formula; symmetry; case; experimental value; theory; remark; calculated band gap [eV]
intermetallic Au₃Cu; Pm3̄m; (111) surface plane, slab thickness = 6.9 Å; bulk Au3Cu (ordered L1_2, Pm-3m): band gap = 0 eV (metallic, no gap); r2SCAN; -; 0.00
orthorhombic germanium(II) sulfide; -; atomically thin sheet, 1 layer thick; GeS (Pnma): band gap = 1.6 eV (nanostructure, 60 layers, absorption edge); PBE0@PBE; -; 3.08
InAl₂GaO₆ (indium aluminum gallium oxide); R3; -; -; PBEsol; -; 3.04
4H-stannic sulfide; -; -; band gap = 2.22 eV (4-layer polytype, optical absorption); LDA; -; 0.86
L12 Au₃Pt; Pm3̄m; (111) surface plane, slab thickness = 9.3 Å; -; WC; -; 0.00
Ca₂O₈SeW; I4̄; -; -; GW (G0W0@PBE); -; 6.17
PbFBr; P4/nmm; -; -; r2SCAN+rVV10; -; 2.96
titanium(IV) oxide-II; -; -; TiO2 (Pbcn): band gap = 3.18 eV (powder, nanostructure, valence-loss EELS and UV-VIS diffuse reflectance); SCAN; -; 2.95
marcasite-type RuAs2; Pnnm; (100) surface, 13.6 Å film; bulk RuAs2 (Pnnm): band gap = 0.8 eV; LDA; -; 0.00
WMoTe4; -; sheet; -; vdW-DF-cx; -; 1.19
TaSnSe4; P2/m; -; -; optB88-vdW; -; 0.00
MgPbO₂ (magnesium lead oxide); P4mm; atomically thin sheet, 4-layer-thick film; -; PBE+D3(BJ); doubtful; 1.54
Pb₄SnS₅ (lead tin sulfide); R3̄m; (112̄0) surface plane, slab thickness = 8.4 Å; bulk Pb0.8Sn0.2S (alloy, Pnma): band gap = 1.22 eV (295 K, diffuse reflectance); PBE; -; 1.20
intermetallic AuGa₂; -; (111)-oriented film, thickness of about 14 Å, with substitution of the outermost Ga by Sn; -; PBE; -; 0.00
Cd₂PbO₄ (cadmium lead oxide); I4/mmm; -; Cd2PbO4 (amorphous): optical gap = 1.8 eV; MS2; -; 0.00
intermetallic LiLaBi₂; P4/nmm; -; -; PBEsol; -; 0.00
CuAu-ordered Ga2AsP; P-4m2; -; Ga2AsP (alloy, F-43m): band gap = 2.0 eV (300 K); HSE06@PBE; -; 1.84
AlAs₂B; R3m; (112̄0) surface plane, slab thickness = 9.3 Å; -; PBE+D3(BJ); -; 0.43
rock-salt barium monotelluride; Fm3̄m; -; -; PBEsol; -; 1.41
SSeW; P3m1; atomically thin sheet, 4-layer-thick film; SSeW (P3m1): optical gap = 1.84 eV (film, 1 layer, photoluminescence band centre); LDA; -; 0.00
GaTaC₂ (gallium tantalum carbide); R3m; (112̄0) surface plane, slab thickness = 5.2 Å; -; PBE0@PBE; -; 1.43
Al₂Ga₂SSeTe₂; -; atomically thin sheet; -; PBEsol; -; 1.59
scacchite (MnCl2); R-3m; sheet, 3 layers; -; r2SCAN; not the ground state; 2.76
intermetallic NiFe; C2/m; (001) surface plane, slab thickness = 8.5 Å; -; vdW-DF-C09; -; 0.00